Computed values

Formula & Space group & Case & Theory & Remark & Result & experiment \\
\hline
LaAu intermetallic & Cmcm & at 1 gigapascals & PBEsol & - & lowest q = 0 optical phonon frequency ν$_{opt}$ (minus sign if imaginary) 60.38 1/cm & - \\
LaY & P-6m2 & at 4 GPa & PBE & - & density of states N(E) averaged over approximately E$_F$ ± 0.2 eV 1.660 states/eV per atom & - \\
potassium cadmium antimonide (KCdSb) & P4/nmm & -0.75% [110] uniaxial strain & AM05 & doubtful & lowest q = 0 optical phonon frequency ν$_{opt}$ (minus sign if imaginary) 35.26 1/cm & - \\
ZrNb$_5$CN$_5$ & P3m1 & +3% [11-20] uniaxial strain & PBEsol & - & density of states N(E) averaged over approximately E$_F$ ± 0.4 eV 0.299 states/eV per atom; strain energy 13.77 meV atom⁻¹; uniaxial stress (tension positive) 13.85 GPa & - \\
Nb$_2$Cu intermetallic & P4/mmm & - & PBEsol & - & elastic-constant Debye temperature T$_D$ 274.6 K & - \\
wurtzite GaN & P63mc & +1.6% biaxial strain in the (11-20) plane & Stillinger-Weber (force field) & - & atomic volume 11.7 Å3/atom & unstrained GaN (P63mc): volume 11.52 Å³/atom (diffraction) \\
V2WTa & Fm-3m & - & PBEsol & - & C44 47.29 GPa; ν$_{VRH}$ 0.381; polycrystalline P-wave velocity 4.868 km s⁻¹; transverse sound velocity v$_t$ of the polycrystalline aggregate 2.136 km s⁻¹; elastic-constant Debye temperature T$_D$ 293.3 K & - \\
ordered CdSi$_{0.75}$Ge$_{0.25}$N$_2$ & P1 & - & SevenNet-0+D3(BJ) (machine-learned potential) & - & Voigt–Reuss–Hill shear modulus 73.69 GPa; Young's modulus (Voigt–Reuss–Hill average) 193.9 GPa; ν$_{VRH}$ 0.316; polycrystalline P-wave velocity 6.709 km s⁻¹; transverse sound velocity v$_t$ of the polycrystalline aggregate 3.480 km s⁻¹; elastic-constant Debye temperature T$_D$ 502.9 K & - \\